Simulation summary

compound  space group  theory  remark  enthalpy of formation [eV per atom]  measured
Ta2Mo3Ni  R-3m, #166  rSCAN  doubtful: it includes the strain energy of another functional's geometry  0.01  -
HfPd5Zn  P4/mmm  r²SCAN  -  -0.63  -
RbLiMgS2  I-4m2  LDA  doubtful: it includes the strain energy of another functional's geometry  -1.48  -
Pd3Zn  P-6m2, #187  optB86b-vdW  -  -0.24  -
LaRh2Ge2  I4/mmm, #139  mBEEF  doubtful: it includes the strain energy of another functional's geometry  -1.04  -
Ta2Ti2GeSi  P4mm  HSE06  -  -0.58  -
Au2CuAl  P4/mmm, #123  LAK  -  -0.16  -
La2GdAl3Te6  P1  PBEsol  -  -1.05  -
cesium tribromide  P-1, #2  PET-OMAD-S (machine-learned potential)  -  -1.11  CsBr3 (Pnma): formation enthalpy -432.6 kJ/mol (298.15 K, National Bureau of Standards evaluation of measurements)
I4BrCl  C2, #5  optB86b-vdW  doubtful: it includes the strain energy of another functional's geometry  -0.50  -
HfRh2Co  P4/mmm, #123  LDA  doubtful: it relaxed to a cell whose proportions differ from the given one's by over 8%  -0.60  -
TiMoRu3Ir3  P4mm, #99  PBEsol  -  -0.33  -
MgRuGa  I4mm, #107  HSE06  -  -0.34  -
BeMg4Se3Te2  Imm2, #44  MACE-MPA-0 (machine-learned potential)  -  -0.97  -
LaRu2B2  I4/mmm, #139  HSE06  -  -0.61  -
VFeCoSi  F-43m  vdW-DF-cx  -  -0.52  -